DFT results

r2SCAN gives orthorhombic Li3Rh2Ga (Fddd, #70) a formation energy of -0.36 eV/atom. r2SCAN gives PbCu16B15Se32 (I-4) a density of 5.80 g/cm³, an energy above competing phases of 83 meV/atom, a cohesive energy of 3.89 eV/atom and a states at Fermi level of 0.05 per eV per atom. HSE06 predicts that orthorhombic Ag4Bi2O5 (Pnna, #52) has a calculated least direct gap of 3.01 eV, a calculated band gap with spin-orbit coupling of 2.86 eV, a density of 8.03 g/cm³ and an energy above competing phases of 10 meV/atom. r2SCAN+U predicts that cubic Sc2V2O7 (Fd-3m, #227) has a calculated least direct gap of 1.09 eV. Experimentally, WO3 (P21/c) has a volume of 13.24 Å³/atom (diffraction). r2SCAN gives ReO3-type tungsten trioxide (no spin) a volume of 13.7 Å³/atom. r2SCAN gives LiBiSi2O6 (C2/c) a volume of 12.9 Å³/atom. r2SCAN+rVV10, against HSE06's band edges gives a carbon interstitial (C_i) in CuAu-ordered In0.5Ga0.5Sb a defect's donor level, below the conduction-band bottom of 0.07 eV and a defect's deepest level, from the nearer band edge of 0.07 eV. r2SCAN predicts that cubic Cu24Al5(310) surface (I-43m, #217) has a surface energy of 1.64 J/m2. r2SCAN predicts that triclinic Li6Nb2O7 (P-1, #2) has a calculated band gap of 0.43 eV. HSE06 gives Ba7Zn8W(CO3)8F16 (P1) a calculated band gap of 2.72 eV. HSE06 predicts that orthorhombic Cs2Pd3S4 (Fmmm, #69) has a calculated band gap of 2.35 eV. HSE06 predicts that orthorhombic ordered Mg0.75Hg0.25O (Pmn21, #31) has a complexity factor of the electrons in HSE06 of 1, an electron mass in HSE06, in the lightest direction of 0.33 mₑ, an electron mass in HSE06, in the heaviest direction of 0.38 mₑ, a least vertical distance from the electrons' band to the next, near its edge, in HSE06 of 2.37 eV, an assured complexity factor of the electrons in HSE06 of 1 and an assured density-of-states mass of the electrons in HSE06 of 0.34 mₑ. As measured, Ga0.25Al0.75As (alloy, F-43m) has a band gap of 2.0 eV (300 K, indirect, Schottky barrier photoresponse). HSE06 predicts that cubic ordered Ga0.25Al0.75As (P-43m, #215) has a calculated band gap of 1.90 eV. r2SCAN gives orthorhombic La2Ni3Ge5 (Ibam, #72) a volume of 17.6 Å³/atom. r2SCAN+rVV10 gives tetragonal ordered Mg0.25Hg0.75Te(001) surface (I-42m, #121) (remark: may be polar) a surface energy of 1.05 J/m2. r2SCAN predicts that Heusler Cu2HfAl(211) surface has a work function of 3.95 eV. r2SCAN+U, at the ground state's structure gives Ba2Cd2(PO4)2(SeO3) (P21/c) an estimated depth of Ce³⁺'s 5d level below the conduction band of 0.28 eV. r2SCAN+rVV10 gives monoclinic InGe3Bi (P21/m, #11) a formation energy of 0.26 eV/atom. r2SCAN gives trigonal Li18Ta17TcO36 (P3m1, #156) a bulk modulus of 171 GPa. r2SCAN predicts that hexagonal Ni2Ga (P63/mmc, #194) has an elongation of the equilibrium shape of 1, a flatness of the equilibrium shape of 1.083, a share of the equilibrium shape on its main form of face of 40 %, a mean surface energy of the equilibrium shape of 1.85 J/m², a formation energy of a 5 nm particle of -0.136 eV per atom and a sphericity of the equilibrium shape of 0.97. r2SCAN+rVV10 gives Li3TeSe3Cl (R3m) a net magnetic moment of 0.00 μB/atom. Measurements on ZrGeTe4 (Cmc21) find a volume of 29.04 Å³/atom (150 K, diffraction). r2SCAN+rVV10 predicts that orthorhombic ZrGeTe4 (Cmc21, #36) has a volume of 29.9 Å³/atom. As measured, NiAs2 (Pnnm) has a volume of 16.29 Å³/atom (diffraction). r2SCAN gives rammelsbergite (nickel diarsenide) (Pnnm, #58) a volume of 16.3 Å³/atom. r2SCAN predicts that orthorhombic NaNb2O4 (Pbcm, #57) (remark: the magnetic order is undecided) has a net magnetic moment of 0.07 μB/atom. r2SCAN+rVV10 gives orthorhombic La3ZnO(101) surface (Imma, #74) a surface energy of 1.04 J/m2. r2SCAN+rVV10 predicts that orthorhombic TiWRe (Cmcm, #63) (remark: 58% if the elements aren't told apart) has a share of the equilibrium shape on its main form of face of 37 %. r2SCAN gives monoclinic HoCu11Si (C2/m, #12) a shear modulus of 52 GPa and a Young's modulus of 139 GPa. r2SCAN gives YSeS (Immm) a calculated band gap of 0.70 eV. r2SCAN+rVV10 predicts that trigonal ScGeSe (P-3m1, #164) has a volume of 23.2 Å³/atom. r2SCAN+rVV10 gives orthorhombic sodium tetrachloroindate (Pbcn, #60) a density of 3.06 g/cm³, an energy above competing phases of 6 meV/atom and a cohesive energy of 3.19 eV/atom. r2SCAN gives tetragonal AgZn2InS4 (I-42m, #121) a net magnetic moment of 0.00 μB/atom. r2SCAN gives monoclinic LaNi3PdGa (P2/m, #10) a density of 8.78 g/cm³, an energy above competing phases of -11 meV/atom, a cohesive energy of 4.67 eV/atom and a states at Fermi level of 0.39 per eV per atom.